DFT results

## Al3 Pb1 Ta2 in Fmmm
optB88-vdW results
remark: without LO-TO splitting
highest optical phonon frequency at Γ: 340 cm^-1

## H1 S2 Sb1 in C2/m, +2.4% biaxial strain parallel to (010)
BEEF-vdW results
remark: without LO-TO splitting
highest optical phonon frequency at Γ: 2592 cm^-1

## HgCd2S2Se in R3m
PET-OMAD-S (machine-learned potential) results
remark: without LO-TO splitting
highest optical phonon frequency at Γ: 276 cm^-1

## MgSiO3 post-perovskite in Cmcm, -1% uniaxial strain along [010]
PBEsol results
remark: without LO-TO splitting
highest optical phonon frequency at Γ: 806 cm^-1
lab value: unstrained MgSiO3 (R-3): highest zone-centre phonon 802 cm⁻¹ (powder, 293 K, Raman spectroscopy)

## Ga1 Ge1 Pb1 in R-3m
PBEsol results
remark: without LO-TO splitting
highest optical phonon frequency at Γ: 261 cm^-1

## Al2 Si1 in P-3m1
HSE06+D3(BJ) results
remark: without LO-TO splitting
highest optical phonon frequency at Γ: 345 cm^-1

## Ba1 N2 Zr1 in P4/nmm, 8 GPa
BLYP results
remark: without LO-TO splitting
highest optical phonon frequency at Γ: 716 cm^-1

## Al1 K2 Lu1 O4 in P2/m
PBEsol results
remark: without LO-TO splitting
highest optical phonon frequency at Γ: 573 cm^-1

## La2 Lu1 O6 Y1 in P2_1/c
r2SCAN results
remark: without LO-TO splitting
highest optical phonon frequency at Γ: 620 cm^-1

## Ca2Rh3As in R-3m, +1% biaxial strain in the (0001) plane
PET-OMAD-S (machine-learned potential) results
remark: without LO-TO splitting
highest optical phonon frequency at Γ: 271 cm^-1

## Cd2Zn3S2Se3 in R3m, -2% biaxial strain in the (11-20) plane
r2SCAN results
remark: without LO-TO splitting
highest optical phonon frequency at Γ: 335 cm^-1

## orthorhombic perovskite lanthanum gallium oxide, -1.5% biaxial strain parallel to (001)
r2SCAN results
remark: without LO-TO splitting
highest optical phonon frequency at Γ: 734 cm^-1

## B4 N1 P2 Sb1 in P3m1
r2SCAN results
remark: without LO-TO splitting
highest optical phonon frequency at Γ: 922 cm^-1

## Ba2CaNbO6 in C2/m, -4.5% uniaxial strain along [100]
r2SCAN results
remark: without LO-TO splitting
highest optical phonon frequency at Γ: 764 cm^-1

## Ag2Ge4Sb5As in Cm
PBEsol results
remark: without LO-TO splitting
highest optical phonon frequency at Γ: 246 cm^-1

## Ge1 La2 Ni3 in P-6m2, +1% equibiaxial strain in (0001), other strain components zero
MACE-MPA-0 (machine-learned potential) results
remark: without LO-TO splitting
highest optical phonon frequency at Γ: 200 cm^-1